| Crystal | Space group | Case | lab value | Method | Remark | Result |
|---|---|---|---|---|---|---|
| VO | R-3m | +0.5% uniaxial strain along [0001] | - | DFT-PBE | - | highest spin magnetic moment among all atomic sites 1.896 Bohr magnetons; total energy per atom referenced to zero strain 0.093 meV atom⁻¹; uniaxial stress (tension positive) 0.917 GPa |
| rhombohedral ordered Cd0.25Zn0.75S0.25Se0.75 | R3m, #160 | +2% axial strain in the [1-100] direction | - | SevenNet-l3i5 (machine-learned potential) | - | total energy per atom referenced to zero strain 1.611 meV atom⁻¹; uniaxial stress (tension positive) 1.095 GPa |
| anatase-type SnO2 | I41/amd | -4.5% biaxial strain in the (100) plane, other dimensions held | unstrained SnO2 (rutile, P42/mnm): electron mass 0.24 m_e | DFT-PBEsol | - | average electron effective mass 0.26 m_e |
| HfTaS2Te2 | - | sheet, +1% biaxial strain in its plane | - | PET-OMat-S (machine-learned potential) | - | total energy per atom referenced to zero strain 1.659 meV atom⁻¹; mean normal membrane stress (tension positive) 0.684 N/m |
| trigonal MoTi2N3 | P-3m1, #164 | - | - | DFT (LDA) | - | near-Fermi-level density of states (DOS, window half-width ≈ 0.2 eV) 0.524 states/eV per atom |
| CoNiSi4 | R-3m | -1% biaxial strain in the (0001) plane | - | PET-OMat-S (machine-learned potential) | - | total energy per atom referenced to zero strain 1.907 meV atom⁻¹; mean in-plane stress σ∥ (positive = tensile) -2.371 GPa |
| tetragonal AgAu2N | P4/mmm, #123 | (001)-plane biaxial strain: +1%, cell clamped out of plane | - | PET-OMat-S (machine-learned potential) | without LO-TO splitting | top zone-centre optical mode 440 1/cm |
| RuCu | P3m1 | - | - | MACE-MPA-0 (machine-learned potential) | - | enthalpy of formation 0.22 eV/atom |
| 4H-SiC | - | (0001) in-plane biaxial strain of -1.5% | unstrained SiC (R3m): volume 10.33 Å³/atom (diffraction) | DFT (LDA) | - | volume per atom 9.9 A^3/atom |
| monoclinic SrCr2SiO6 | Cc, #9 | - | - | PBE+U | - | lattice constant a 10.71 Å; cell length b 9.115 Å; unit-cell parameter c 5.386 Å; conventional unit cell angle β 107.2 degrees |
| CaCo4O8 | R-3m | +1% uniaxial strain along [0001] | - | DFT-PBEsol | - | magnetization M 0.15 Bohr magnetons per atom |
| Sc2YAlO6 | P-6m2 | - | - | SevenNet-l3i5 (machine-learned potential) | - | volume per atom 12.6 A^3/atom |
| cubic ordered Hf0.5Zr0.5 | Pm-3m, #221 | - | - | DFT-PBE | - | volume per atom 22.7 A^3/atom |
| trigonal ordered Hg0.25Zn0.75S | P3m1, #156 | (0001) in-plane biaxial strain of -0.75% | - | mBJ | - | directionally averaged hole effective mass (harmonic mean) 0.740 m_e |
| cubic RbNaSe | F-43m, #216 | - | - | DFT-PBEsol | - | calculated bandgap 1.80 eV |
| orthorhombic CuAlAsBr | I2_12_12_1, #24 | - | - | DFT (LDA) | doubtful: it includes the strain energy of another functional's geometry | enthalpy of formation -0.28 eV/atom |
| cubic Cr | Im-3m, #229 | - | - | WC | - | near-Fermi-level density of states (DOS, window half-width ≈ 0.2 eV) 0.684 states/eV per atom; Fermi velocity averaged over the Fermi surface 5.410 10⁵ m/s |
| ordered Zr0.5Ti0.5SeTe | - | nanosheet, +3% equibiaxial in-plane strain | - | DFT-r2SCAN | - | lowest q = 0 optical phonon frequency ν_opt (minus sign if imaginary) -63.95 1/cm |
| orthorhombic ordered Hf0.5Ti0.5WO4 | Pmmm, #47 | (010) in-plane biaxial strain of -1.6% | - | PET-OMat-S (machine-learned potential) | doubtful: it relaxed to a cell whose proportions differ from the given one's by over 8% | volume per atom 11.8 A^3/atom |
| RhAl | P-6m2 | - | - | DFT-PBEsol | - | calculated bandgap 0.00 eV |
| hexagonal Ta5Si3 | - | - | - | DFT-r2SCAN | doubtful: it includes the strain energy of another functional's geometry | total energy with respect to the Fmmm structure 125.9 meV atom⁻¹ |
| MgPbAs2 | P3m1 | - | - | SCAN | - | calculated bandgap 0.00 eV |
| hexagonal PdCo2RuGe2 | P-6m2, #187 | under an applied pressure of 5 GPa | - | DFT-PBE | - | volume per atom 13.1 A^3/atom |
| monoclinic Ti5NbN6 | C2/m, #12 | (001) in-plane biaxial strain of +3% | - | GFN1-xTB (tight binding) | - | volume per atom 8.9 A^3/atom |